Calculations on interstitial H (H$_{\mathrm{i}}$) in tetragonal LaPd$_{2}$Au$_{4}$ (I4/mmm) with DFT-r2SCAN yield a H binding energy (one added atom) of -0.30 eV, an effective volume of one added hydrogen atom of 3.9 Å³ and a total magnetic moment of the cell with one extra H atom relative to the pristine cell of 0.00 Bohr magnetons.

With r2SCAN+rVV10, we obtain for stannite Cu$_{2}$CdSiTe$_{4}$ a shear modulus of elasticity of 24 GPa and an E-modulus of 62 GPa.

Experiment gives Li2GeO3 (Cmc21) a volume of 10.66 Å³/atom (diffraction). With DFT-r2SCAN, we obtain for Li2GeO3 (Cmc21) a V/N of 11 Å³/atom.

With DFT-r2SCAN, we obtain for TiMo4 (I4/m) a V/N of 16 Å³/atom.

Measurements on Cu2ZnSiTe4 (I-42m) find a density of 5.77 g/cm³ (stannite, 300 K, X-ray). Calculations on stannite Cu$_{2}$ZnSiTe$_{4}$ (I$\bar{4}$2m) with DFT-r2SCAN yield a ρ of 5.71 g/cm³ and a crystal binding energy relative to isolated atoms of 3.11 eV per atom.

With DFT-HSE06, we obtain for orthorhombic BaTe$_{2}$O$_{6}$ (Cmcm) a min[E$_{CB2}$(k) − E$_{CB1}$(k)] for k near the CBM (HSE06, up to 5 eV) of 1.50 eV.

With DFT-r2SCAN, we obtain for Sc6F (P-31m) a formation energy of -0.7 eV per atom.

Calculations on orthorhombic LiTaO$_{3}$ (Pnma) with DFT-r2SCAN yield a magnetic moment of 0.0 μB/atom.

With DFT-r2SCAN, we obtain for the (10-12) surface of TiP-type HfAs (P63/mmc) a surface energy γ of 1.4 J/m².

Calculations on alpha-GaGeTe (gap: HSE06, wavelength: 589, thickness: 500) with an independent-particle absorption spectrum (r2SCAN, shifted to HSE06's gap) yield a computed optical absorption edge minus bandgap of 0.52 eV, an index of refraction n for 589 nm light of 3.55 and a birefringence at 589 nm of 0.040.

With G0W0@r2SCAN, before the exciton, we obtain for Y3IrO6 (R-3) a computed G₀W₀ quasiparticle gap (excitonic effects neglected) of 4.18 eV.

With r2SCAN+rVV10, we obtain for the orthorhombic AgZnGaTe$_{3}$(130) surface (C222$_{1}$) a surface energy γ of 0.4 J/m².

Calculations on orthorhombic KZr$_{2}$Te$_{6}$ (Amm2) with r2SCAN+rVV10 yield an elongation ratio of the Wulff shape of 2.02, a flatness of the equilibrium crystal shape of 1.173, a percentage of total facet area from the dominant form in the equilibrium morphology of 52 %, an average surface energy of the equilibrium crystal shape of 0.38 J/m², an E$_{f}$ of a 5 nm nanoparticle of -0.864 eV per atom and an equilibrium morphology sphericity of 0.86.

With r2SCAN+rVV10, we obtain for the rock-salt MgTe(210) surface a surface energy γ of 0.5 J/m².

Calculations on orthorhombic Mg$_{2}$GaPN$_{4}$ (Pmn2$_{1}$) with DFT-r2SCAN yield an ion-clamped dielectric constant (r²SCAN) of 4.34.

With r2SCAN+rVV10, we obtain for the tetragonal LiCd$_{2}$InTe$_{4}$(101) surface (I$\bar{4}$2m) a surface energy γ of 0.5 J/m².

Calculations on monoclinic FeRh$_{6}$Al$_{3}$ (P2$_{1}$/m) with DFT-r2SCAN yield a computed band gap of 0.0 eV.

Calculations on BiAsO4 (I41/a) with DFT-HSE06 yield a computed band gap of 4.4 eV.

Calculations on rhombohedral BiAl(BO3)2 (R-3) with r2SCAN+rVV10 yield a V/N of 10 Å³/atom.

Calculations on tetragonal YZrBi (I4/mmm) with r2SCAN+rVV10 yield a maximum local magnetic moment of 0.34 Bohr magnetons, a magnetisation μ$_{0M}$ of 0.00 T, an absolute spin polarisation at the Fermi level of 0.00 % and a min(E$_{non}$-FM) − E$_{FM}$ of -7 meV per magnetic atom.

Calculations on the (102) surface of stannite Cu2HgGeTe4 (I-42m) with r2SCAN+rVV10 yield a surface energy γ of 0.5 J/m².

With band alignment in G0W0 (on r2SCAN's bands), we obtain for the tetragonal LiZn$_{2}$GaS$_{4}$(110) surface (I$\bar{4}$2m) (remark: from the mean of two faces 0.6 eV apart; about 0.7 eV less on a face of like energy) an IP (G0W0) of 7.59 eV and an E$_{vac}$ − E$_{CBM}$ (G0W0, most stable face) of 3.32 eV.

In experiments on RhSb2 (P21/c), the density is 9 g/cm³ (X-ray). With DFT-r2SCAN, we obtain for RhSb2 (P21/c) a ρ of 8.65 g/cm³, an energy relative to competing phases of -35 meV per atom and a crystal binding energy relative to isolated atoms of 4.01 eV per atom.

With r2SCAN+rVV10, we obtain for Bi8Ge7MoTe20 (Cm) a ρ of 7.19 g/cm³, an energy relative to competing phases of 81 meV per atom, a crystal binding energy relative to isolated atoms of 3.04 eV per atom and a DOS(E$_{F}$) of 0.30 per eV per atom.